DFT results

With PBE+D3(BJ), we obtain for substitutional vanadium on the niobium site in NbWS₂Se₂ (space group #187) (1 in 4) a density of states within about 0.4 eV of the Fermi level of 0.360 states/eV per atom, a spin polarisation near the Fermi level of -4.32 %, a net spin moment of the cell of 2.07 μB and a largest spin moment on one atom of 0.886 μB. With SevenNet-0 (machine-learned potential), we obtain for Li4Ag4SO3 (space group Imm2) a formation energy of -0.90 eV per atom. With LAK, we obtain for Zr_Ti in dolomite-type BaB₂TiO₆ (space group #148) (1 in 4) (remark: doubtful: it includes the strain energy of another functional's geometry) a substitution energy of -1.11 eV. With DFT-PBEsol, we obtain for Nᵢ× in Ti₃CN₂ (space group #164) (24-atom cell) a density of states within about 0.4 eV of the Fermi level of 0.330 states/eV per atom. Calculations on Ge_Sc in ScGa₂AlN₄ (space group #111) (1 in 4) with DFT-PBEsol yield a lattice constant a of 4.560 Å, a lattice constant c of 4.516 Å, a mean distance from the doped site to its 4 nearest neighbours of 1.898 Å and a change in volume per atom of -0.816 %. With DFT (LDA), we obtain for Hg_Al in Ga₃AlAs₃Sb (space group #38) (1 in 4) a calculated gap between filled and empty levels of 0.000 eV. With DFT-PBEsol, we obtain for CuO (space group #131) a lattice constant a of 2.897 Å and a lattice constant c of 5.103 Å. With DFT-PBE, we obtain for RuRh (space group #12) a density of states within about 0.2 eV of the Fermi level of 1.191 states/eV per atom and a mean Fermi velocity of 4.963 10⁵ m/s. Calculations on Ga_Al× (site 1 of 2) in AlGaN₂ (space group #156) (32-atom cell, from the pure elements) with PW91 (remark: doubtful: it includes the strain energy of another functional's geometry) yield a formation energy of 2.12 eV. With HSE06@PBE, we obtain for a (10-10) slab of Mg₂CdZn₃O₆ (space group #157) (14.9 Å film) an electron affinity of 4.04 eV. Calculations on Sr_Y (site 3 of 5) in LaY₅O₉ (space group #8) (20% Sr) with DFT-PBE yield a lattice constant a of 14.46 Å, a lattice constant b of 3.583 Å, a lattice constant c of 8.925 Å, a mean distance from the doped site to its 7 nearest neighbours of 2.592 Å and a change in volume per atom of 5.152 %. With DFT-PBEsol, we obtain for Ga_Zn (site 1 of 2) in 4H-ZnS (1 in 16) (remark: doubtful: the moment doesn't fit the electron count, so bands are partly filled on this k-mesh) a net spin moment of the cell of 0.669 μB and a largest spin moment on one atom of 0.188 μB. With DFT-PBEsol, we obtain for AlB2N3 (space group I-4m2) a volume of 7.3 Å³ per atom. With LAK, we obtain for CdSb (space group #61) (remark: doubtful: it includes the strain energy of another functional's geometry) a formation energy of -0.12 eV per atom. In experiments on it, the formation enthalpy is -14.4 kJ/mol (298 K). Calculations on Ba2ScNbO6 (space group P4/mmm) with DFT (LDA) yield a lattice constant a of 4.051 Å, a lattice constant c of 8.162 Å, a density of 6.303 g/cm³, a mean distance to the nearest neighbour of 2.141 Å and a mean distance from Nb to its 6 nearest neighbours of 1.989 Å. With DFT-PBE, we obtain for a (001) slab of MnP-type PdSi (6.2 Å film) a mean distance to the nearest neighbour of 2.434 Å, a distance between the film's outermost nuclei of 4.985 Å and a shortest distance between two atoms of 2.429 Å. Calculations on a (100) slab of NaBiS₂ (space group #43) (10.2 Å film) with DFT-PBE yield an ionization potential of 4.91 eV. Calculations on HfZrN₂ (space group #123) with WC yield a transverse speed of sound in a polycrystal of 3.950 km/s and an elastic Debye temperature of 575.7 K. Calculations on Ge₃Si (space group #44) with HSE06@PBE yield a calculated smallest direct gap of 0.655 eV. Calculations on SrNbRu₂Si₂ (space group #99) with DFT-PBEsol yield a density of states within about 0.4 eV of the Fermi level of 0.786 states/eV per atom. With LAK, we obtain for In₃Al₃P₃Sb₂As (space group #157) a mean electron effective mass of 0.17 electron masses. Calculations on ε-Cu₃Sn (space group #59) with DFT-PBEsol yield a lattice constant a of 4.259 Å, a lattice constant b of 5.435 Å, a lattice constant c of 4.787 Å, a density of 9.270 g/cm³, a mean distance to the nearest neighbour of 2.599 Å and a shortest distance between two atoms of 2.567 Å. When it is measured, a = 4.32, b = 5.49, c = 4.74 Å (diffraction, on the paper's own axes) and the density is 8.9 g/cm³ (orthorhombic Cu3Ti type). Calculations on a neutral N vacancy in Ge2SiN4 (space group I-42d) (28-atom cell) with DFT-r2SCAN yield a mean outward shift of the defect site's first shell of neighbours of -0.066 Å and a largest shift of a host atom of 0.198 Å. With DFT (LDA), we obtain for GaSb a longitudinal speed of sound in a polycrystal of 4.132 km/s, a transverse speed of sound in a polycrystal of 2.377 km/s and an elastic Debye temperature of 259.6 K. Experiment gives it a longitudinal speed of sound of 4.3 km/s, a transverse speed of sound of 2.52 km/s and a Debye temperature of 266 K (referred to 0 K). Calculations on v_Se× (site 2 of 2) in Sr₂SeS (space group #129) (32-atom cell, from the pure elements) with PBE+D3(BJ) (remark: doubtful: it includes the strain energy of another functional's geometry) yield a formation energy of 5.41 eV. With DFT (LDA), we obtain for a (11-20) slab of InGa₂Al₂As₅ (space group #160) (4.1 Å film) a calculated smallest direct gap of 1.850 eV. Calculations on As substituting for S (site 3 of 3) in W2S3Te (space group P3m1) (1 in 12) with PET-MAD-S 1.6+D3(BJ) (machine-learned potential) yield a substitution energy of 1.55 eV. With DFT-PBE, we obtain for NiSi2 (space group Fm-3m) a density of states within about 0.2 eV of the Fermi level of 0.293 states/eV per atom and a mean Fermi velocity of 6.682 10⁵ m/s. Calculations on Sb_S in HfTaSSe₃ (space group #8) (25% Sb) with PBE+D3(BJ) yield a lattice constant a of 13.62 Å, a lattice constant b of 3.548 Å, a lattice constant c of 6.128 Å, a mean distance from the doped site to its 3 nearest neighbours of 2.858 Å and a change in volume per atom of 1.164 %. Calculations on a (11-20) slab of WMoN₂ (space group #156) (7.3 Å film) with DFT-PBEsol yield a mean distance to the nearest neighbour of 1.976 Å, a distance between the film's outermost nuclei of 6.158 Å and a shortest distance between two atoms of 1.920 Å. Calculations on CsRbScTlCl₆ (space group #216) with PET-OMat-S+D3(BJ) (machine-learned potential) yield a formation energy of -2.14 eV per atom. Calculations on Ag₄Zn₂Si₂S₅O₃ (space group #1) with DFT-r2SCAN yield a density of 4.828 g/cm³, a mean distance to the nearest neighbour of 2.018 Å, a lattice constant a of 6.031 Å, a lattice constant b of 6.168 Å, a lattice constant c of 7.673 Å and a mean distance from O to its nearest neighbour of 1.620 Å.